AlB$_2$N$_3$ (Imm2, orthorhombic), uniaxial [010] strain of -1%; r2SCAN; calculated bandgap: 3.69 eV
barium silver antimonide Ba$_2$AgSb (Fm$\bar{3}$m, cubic), with the lattice vectors of Ca$_2$AgSb; LDA; calculated bandgap: 0.00 eV
calcium silver selenide CaAg$_2$Se$_2$ (P$\bar{3}$m1, trigonal), with the lattice vectors of SrAg$_2$Se$_2$; HSE06; calculated bandgap: 1.40 eV
ZnHg3Te4 (P-43m); r²SCAN50; calculated bandgap: 2.59 eV
zirconium rhenium tin sulfide ZrReSn$_2$S$_8$ (C2/m, monoclinic); HSE12s+SOC; calculated bandgap: 0.00 eV
3R-LaCuO$_2$; HSE06; calculated bandgap: 3.87 eV
sodium lithium antimonide NaLi$_2$Sb (Fm$\bar{3}$m, cubic); HSE12; calculated bandgap: 1.43 eV
Sr-Mg-Au compound SrMgAu$_5$ (I$\bar{4}$m2, tetragonal); HSE06; calculated bandgap: 0.00 eV
W-Ru-Cu compound WRu$_2$Cu (Fm$\bar{3}$m, cubic); HSE06; calculated bandgap: 0.00 eV
Ge2SnTeS3 (Cm); r2SCAN (remark: doubtful: it relaxed to a cell whose proportions differ from the given one's by over 8%); calculated bandgap: 0.10 eV
ruthenium germanide RuGe$_2$ (Pnnm, orthorhombic); WC; calculated bandgap: 0.00 eV
Ca-Mg-Pd compound Ca$_2$MgPd$_2$ (C2/m, monoclinic); r²SCAN+D3(BJ); calculated bandgap: 0.00 eV
silver aluminum sulfide AgAlS$_2$ (R$\bar{3}$m, rhombohedral); MS2; calculated bandgap: 2.08 eV; vs measured: AgAlS2 (I-42d): band gap = 3.13 eV (single crystal, room-temperature gap)
Nb-V-Fe compound NbVFe (Imma, orthorhombic), with the lattice vectors of NbMnFe; optB88-vdW; calculated bandgap: 0.00 eV
CO$_2$ (C2, monoclinic), under biaxial strain of -2% in the (001) plane; r2SCAN; calculated bandgap: 8.72 eV
TaNbCo4Al6 (I4/mmm); HISS; calculated bandgap: 0.00 eV
Mg6SO3Se2 (P1); HSE06; calculated bandgap: 2.75 eV
La2ZnGa3Al4 (P-4m2); HISS; calculated bandgap: 0.00 eV
ordered Ba$_{0.5}$Sr$_{0.5}$ZrO$_3$ (Imm2, orthorhombic), with the lattice vectors of BaSrPb$_2$O$_6$; MS2; calculated bandgap: 3.63 eV
Na2Fe2OS2 (I4/mmm); WC; calculated bandgap: 0.00 eV
Sr$_2$ZnSe$_2$F$_2$ (P$\bar{4}$m2, tetragonal), with the lattice vectors of Sr$_2$ZnTe$_2$F$_2$; GW (G₀W₀@r²SCAN); calculated bandgap: 3.01 eV
ordered RbCl$_{0.25}$Br$_{0.75}$ (Pm$\bar{3}$m, cubic), uniaxial [110] strain of +2.4%, laterally clamped; DD-RSH-CAM; calculated bandgap: 7.84 eV
potassium zinc antimonide KZnSb (P6$_3$/mmc, hexagonal); rVV10; calculated bandgap: 0.40 eV
Fe-Co-Ni compound FeCo$_4$Ni (P3m1, trigonal); HSE06; calculated bandgap: 0.00 eV
Mn-Fe compound MnFe$_7$ (Fm$\bar{3}$m, cubic), with the lattice vectors of MnNi$_7$; TM; calculated bandgap: 0.00 eV
cesium zinc phosphide Cs$_4$ZnP$_2$ (R$\bar{3}$m, rhombohedral), under biaxial strain of +1.6% in the (0001) plane; PBEsol; calculated bandgap: 0.83 eV
TiCoGe2Si2 (R3m); PBEsol+DMFT; calculated bandgap: 0.00 eV
wolframite-type NiWO$_4$, under biaxial strain of +3% in the (100) plane; PBEsol+DMFT (remark: not the ground state); calculated bandgap: 3.04 eV; vs measured: unstrained NiWO4 (monoclinic wolframite, P2/c): band gap = 3.0 eV (powder, 300 K, optical absorption)
Ba2Ca2Au4As3P (Cm); HISS; calculated bandgap: 0.00 eV
NiGaP (F-43m); LDA; calculated bandgap: 0.00 eV
ordered InP$_{0.5}$Sb$_{0.5}$ (I$\bar{4}$2d, tetragonal); PBE0+SOC; calculated bandgap: 1.20 eV
Ti3Au (P4/mmm), +2% biaxial strain in the (001) plane, other dimensions held; HSE12s; calculated bandgap: 0.00 eV; vs measured: unstrained Ti3Au (A15, Pm-3n): band gap = 0 eV (a metal, no gap)